First-principles data

Mg2BeCd2HgSe6 (Pm) was studied in PBE0, where its calculated energy gap equals 2.7 eV.

rhombohedral PtP (R-3m, no. 166) (-4.5% biaxial strain in the (0001) plane) was studied in r2SCAN, where its calculated energy gap equals 0.0 eV.

Within HSE06+D3, tetragonal Bi2OS2 (P4/nmm, no. 129) (-0.75% biaxial strain in the (001) plane) is found to have a calculated energy gap of 1.3 eV. Experiment gives unstrained Bi2OS2 (tetragonal layered, CeOBiS2 type, P4/nmm) a band gap of 0.99 eV (powder, diffuse reflectance).

monoclinic Li2YScSe4 (P2/m, no. 10) was studied in LDA, where its calculated energy gap equals 1.0 eV.